Crystal	Symmetry	Case	Method	Remark	Result	experiment
double perovskite CoGd2MnO6	-	-	PBE+U	-	net spin moment 2.00 μB/atom	-
orthorhombic Au2PPbSb	Amm2	-	GGA-PBE	-	unit cell dimension a 12.09 angstrom; unit-cell edge length b 3.616 angstrom; c-axis lattice parameter 12.18 angstrom; density 9.401 g/cc; average nearest-neighbor distance ⟨dNN⟩ 2.524 angstrom; minimum first-shell distance around Sb 2.528 angstrom	-
monoclinic Cd6Se5Te	Cm	-	GGA-PBEsol	-	calculated E_gap 0.31 eV	-
LaYGa2O6	P4/mmm	-	RPBE	-	volume per atom 12.0 Å^3/atom	-
trigonal LaO3Sc	P3m1	at 4.5 GPa	MACE-MPA-0 (machine-learned potential)	-	volume per atom 13.7 Å^3/atom	LaO3Sc (Pnma) at ambient pressure: volume = 13.31 Å³/atom (diffraction)
orthorhombic O2RuS2Sr2	Imm2	-	r²SCAN	-	unit cell dimension a 3.849 angstrom; unit-cell edge length b 4.590 angstrom; c-axis lattice parameter 14.50 angstrom; density 4.829 g/cc; average nearest-neighbor distance ⟨dNN⟩ 2.310 angstrom; minimum first-shell distance around S 2.362 angstrom	-
cubic AuNi2Sn	Fm-3m	-	GGA-PBEsol	without LO-TO splitting	ω_max(Γ) 199 cm⁻¹	-
tetragonal NiRu	P4/mmm	-	GGA-PBEsol	-	unit cell dimension a 2.559 angstrom; c-axis lattice parameter 3.640 angstrom; density 11.13 g/cc; average nearest-neighbor distance ⟨dNN⟩ 2.559 angstrom	-
R8 Sn	-	-	PET-OMat-S (machine-learned potential)	-	relative energy (diamond lattice taken as zero) 51.65 meV per atom	-
orthorhombic CN2Nb2Ta	Imm2	-3% biaxial strain in the (001) plane	r²SCAN	-	unit cell dimension a 3.025 angstrom; unit-cell edge length b 4.256 angstrom; c-axis lattice parameter 9.903 angstrom; density 10.60 g/cc; average nearest-neighbor distance ⟨dNN⟩ 2.126 angstrom; minimum first-shell distance around C 2.103 angstrom	-
wurtzite AlSb	P63mc	-	GGA-PBEsol	-	volume per atom 29.1 Å^3/atom	AlSb (F-43m): volume = 28.86 Å³/atom (diffraction)
PdIn	Pm-3m	-	GGA-PBEsol	-	unit cell dimension a 3.244 angstrom; density 10.76 g/cc; average nearest-neighbor distance ⟨dNN⟩ 2.809 angstrom; minimum first-shell distance around In 2.809 angstrom; distance from In to its farthest first-shell neighbor 2.809 angstrom	a = 3.25 Å (B2)
marcasite FeS2	Pnnm	+1.6% uniaxial strain along [001]	GGA-PBE	-	E_strained − E_unstrained 2.660 meV per atom; uniaxial normal stress (compression negative) 4.066 GPa	-
osbornite (NTi)	-	-1.5% uniaxial strain along [001]	r²SCAN	-	density of states N(E) averaged over approximately EF ± 0.2 eV 0.382 states/eV per atom; average Fermi velocity 7.743 10⁵ m/s	-
Ga2AlSb3	C2/m	+2% biaxial strain in the (001) plane	r2SCAN+D4	-	density of states N(E) averaged over approximately EF ± 0.2 eV 0.337 states/eV per atom	-
dolomite-type B2O6SnSr	-	-	SevenNet-0 (machine-learned potential)	-	volume per atom 12.3 Å^3/atom	volume = 11.82 Å³/atom (diffraction)
CuAl2-type AgIn2	-	+1.6% biaxial strain in the (001) plane	LAK	doubtful: the k-mesh, or the interpolation on it, may be too coarse	density of states N(E) averaged over approximately EF ± 0.2 eV 0.388 states/eV per atom	-
monoclinic ordered Hf0.25Ti0.75O2	C2/m	+0.75% shear strain between [100] and [010]	GW (G0W0 from PBE)	doubtful: differences from other cells or methods may come from unequal k-meshes, smearings or other settings	calculated E_gap 3.34 eV	-
cubic Ni3O4Zn	Pm-3n	-	SevenNet-0 (machine-learned potential)	without LO-TO splitting	ω_max(Γ) 302 cm⁻¹	-
rock-salt CTi	-	-1% uniaxial strain along [001]	GGA-PBEsol	-	density of states N(E) averaged over approximately EF ± 0.2 eV 0.149 states/eV per atom; E_strained − E_unstrained 1.968 meV per atom; uniaxial normal stress (compression negative) -5.384 GPa	-
Pt3Ag3SnSb	Pmm2	-	GGA-PBE	-	volume per atom 18.2 Å^3/atom	-
trigonal SSeW	P-3m1	+4.5% shear strain between [1-100] and [11-20]	PBE0@PBE	-	calculated E_gap 1.80 eV	SSeW (P3m1): optical gap = 1.89 eV (film, 1 layer, 4 K, reflectance contrast and photoluminescence)
tetragonal ordered AlP0.5Sb0.5	P-4m2	+2.4% uniaxial strain along [100], other dimensions held	GGA-PBE	without LO-TO splitting	ω_max(Γ) 366 cm⁻¹	-
monoclinic Al2N6Sc3Y	C2	+1% biaxial strain in the (001) plane	MACE-MPA-0 (machine-learned potential)	-	volume per atom 11.3 Å^3/atom	-
3C-CSi	-	-	GGA-PBE	without LO-TO splitting	ω_max(Γ) 775 cm⁻¹	highest zone-centre phonon = 797.5 cm⁻¹ (3C (zinc blende), 292 K, FTIR reflectance)
rhombohedral AsFeO3	R3m	+4.5% shear strain between [1-100] and [0001]	GGA-PBE	-	calculated E_gap 0.92 eV	-
LiMgPdSn-type CoFeMnSi	-	-	LDA	-	volume per atom 10.3 Å^3/atom	-
tetragonal InLiO2	P4/mmm	started as P4mm	TPSS	doubtful: it includes the strain energy of another functional's geometry	energy difference ΔE with respect to the P4/mmm phase -0.20 meV per atom	-
tetragonal CrO12W3	P4	-	PET-OMat-S (machine-learned potential)	without LO-TO splitting	ω_max(Γ) 1002 cm⁻¹	-
monoclinic Bi2CuSn	C2/m	at 0.5 GPa	GGA-PBEsol	-	unit cell dimension a 5.673 angstrom; unit-cell edge length b 4.038 angstrom; c-axis lattice parameter 8.994 angstrom; density 10.06 g/cc; average nearest-neighbor distance ⟨dNN⟩ 2.887 angstrom	-
tetragonal ordered Cd0.5Hg0.5Te	P4/mmm	+0.75% uniaxial strain along [001]	PET-OMat-S (machine-learned potential)	-	volume per atom 29.0 Å^3/atom	-
4H-SZn	-	started as P63mc	Stillinger-Weber (force field)	-	volume per atom 19.7 Å^3/atom	volume = 19.81 Å³/atom (4-layer polytype, diffraction)